Computed values

According to r2SCAN meta-GGA, WZ indium phosphide (remark: without LO-TO splitting) has a highest zone-center phonon frequency of 332 cm-1. When InP (zinc blende, F-43m) is measured, the highest zone-centre phonon is 302 cm⁻¹ (confocal micro-Raman).
According to DFT (PBEsol), monoclinic ScGaAl2N4 [Pm] (biaxial ε∥ = +4.5%, (010) plane) (remark: without LO-TO splitting) has a highest zone-center phonon frequency of 672 cm-1.
At the MACE-MPA-0 (machine-learned potential) level, indium nitride (biaxial ε∥ = +2%, (0001) plane) (remark: without LO-TO splitting) shows a highest zone-center phonon frequency of 530 cm-1. Experiment gives InN (F-43m) a highest zone-centre phonon of 457 cm⁻¹ (film, Raman scattering).
At the PET-MAD-S 1.6+D3(BJ) (machine-learned potential) level, monoclinic HfTiF8 [P2] (remark: without LO-TO splitting) shows a highest zone-center phonon frequency of 755 cm-1.
At the DFT (PBEsol) level, tetragonal KCdSb [P4/nmm] (under uniaxial strain of -1.5% in the [110] direction) (remark: without LO-TO splitting) shows a highest zone-center phonon frequency of 145 cm-1.
According to PET-MAD-S 1.6 (machine-learned potential), cubic nickel disilicide [Fm-3m] (remark: without LO-TO splitting) has a highest zone-center phonon frequency of 330 cm-1.
According to PET-MAD-S 1.6+D3(BJ) (machine-learned potential), w-boron nitride [P63mc] (remark: without LO-TO splitting) has a highest zone-center phonon frequency of 1151 cm-1. Experiment gives BN (hexagonal, AA' stacking, P63/mmc) a highest zone-centre phonon of 1366 cm⁻¹ (Raman spectroscopy).
According to MACE-MPA-0 (machine-learned potential), hexagonal BSbO4 [P6422] (remark: without LO-TO splitting) has a highest zone-center phonon frequency of 975 cm-1.